compound  symmetry  case  functional  theoretical smallest direct gap [eV]  experiment
Ca1 Ge1 N2  R3̄m, no. 166  -  GLLB-SC  3.036  -
TlInS₂-II  R3̄m, no. 166  -  HSE06  1.838  TlInS2 (monoclinic layered, C2/c): smallest direct gap 2.28 eV (300 K, optical measurements)
B1 In1 N2  P4̄m2, no. 115  biaxially strained by -1% in the (110) plane  mBJ  1.687  -
Li1 N1 O3  R3̄c, no. 167  -  PBE0@PBE  6.413  -
Br2 Sr1  Fm3̄m, no. 225  using the SrCl₂ cell parameters  PBE0@PBE  6.103  -
Cl1 Na1  -  ε = +1.6% along [110], all other strain components zero  HSE06@PBE  6.393  unstrained Cl1 Na1 (Fm-3m): band gap 8.97 eV
K1 Li2 Sb1  Fm3̄m, no. 225  -  PBE0@PBE  2.965  -
tetragonal PtS  -  -  PBE  0.360  band gap 0.64 eV (thermal gap)
NaSbF6  Fm-3m  at 1.5 GPa  PBEsol  5.045  -
Li3Sb  Fm-3m  -  HSE06  3.294  Li3Sb (Fm-3m): smallest direct gap 3.1 eV (film, optical)
Pb2MgWO6  Fm-3m  on the lattice of Ba2MgWO6  PBEsol0  4.531  -
rhombohedral BaTiO3  R3m  at 5 GPa  PBEsol  2.164  BaTiO3 (tetragonal, P4mm) at ambient pressure: smallest direct gap 3.13 eV (single crystal, 298 K, from k^2 extrapolation, optical absorption edge)
PbZnS2  P-4m2  on the lattice of CdZnS2  HSE06@PBE  2.136  -
zinc-blende BP  F-43m  at 2 GPa  HSE06  4.408  BP (F-43m): smallest direct gap 4.25 eV (film, photo- and electroreflectance)
antifluorite Na₂O  -  ε = -3% along [001], all other strain components zero  GW (G₀W₀@PBE)  3.810  -
C2 Ge1 Si1  P4̄m2, no. 115  -  PBEsol  1.753  -
cubic AlP  -  biaxially strained by -0.8% in the (110) plane  LDA  3.267  unstrained AlP (zincblende, F-43m): smallest direct gap 3.62 eV (300 K, excitonic gap, photoluminescence)
Ga1 N1  -  ε = -3% along [0001], all other strain components zero  GW (G₀W₀@PBE)  3.315  unstrained Ga1 N1 (P63mc): band gap 3.5 eV (bulk)
Al2 P1 Sb1  P4̄m2, no. 115  +2% axial strain in the [100] direction  PBEsol0  1.776  -
Rb2 S1  Fm3̄m, no. 225  using the Rb₂Se cell parameters  r²SCAN  2.399  -
rock-salt CaS  Fm3̄m, no. 225  under an applied pressure of 4 GPa  GW (G₀W₀@PBE)  4.860  CaS (Fm-3m) at ambient pressure: smallest direct gap 5.3 eV
B1 BaTe  -  -  LDA  1.692  -
C1 N1 Na1 O1  R3m, no. 160  under an applied pressure of 7.5 GPa  HSE06@PBE  6.361  -
O3-NaCoO₂  -  -  GLLB-SC  2.585  -
O6 Pb1 Ta2  P3̄1m, no. 162  -  HSE06@PBE  4.479  -
AlBAs2  R3m  -  HSE03  1.140  -
rock-salt BaSe  Fm-3m  at 1 GPa  HSE06@PBE  2.889  BaSe (NaCl type, Fm-3m) at ambient pressure: smallest direct gap 3.66 eV (single crystal, 2 K, direct gap at X point)
Br1 K1 O3  R3m, no. 160  -  HSE06  5.062  -
Cd1 Te1  -  -  HSE06@PBE  1.445  band gap 1.45 eV (298 K)
ZnAl2Se4  I-4  -  PBEsol  2.192  band gap 3.52 eV (13 K, optical energy gap)
Si  -  under an applied pressure of 6 GPa  GW (G₀W₀@PBE)  3.219  Si (Fd-3m) at ambient pressure: smallest direct gap 3.4 eV (300 K)
Ga1 N2 Y1  P4̄m2, no. 115  under an applied pressure of 2.5 GPa  PBEsol  1.823  -